Calculated properties

Calculations on FePt (space group R-3m) with PBEsol yield a density of states within about 0.2 eV of the Fermi level of 0.770 states/eV per atom, a mean Fermi velocity of 4.400 10⁵ m/s, a spin polarisation near the Fermi level of -49.51 % and a largest spin moment on one atom of 2.842 μB. Experimentally, FePt (P4/mmm) has an ordered moment of 2.8 μB (for Fe, by neutron diffraction, on a bulk sample).
With PBE, we obtain for orthorhombic Cu2SiP2 (space group No. 47) (at 5 GPa) (remark: doubtful) a density of states within about 0.2 eV of the Fermi level of 0.411 states/eV per atom.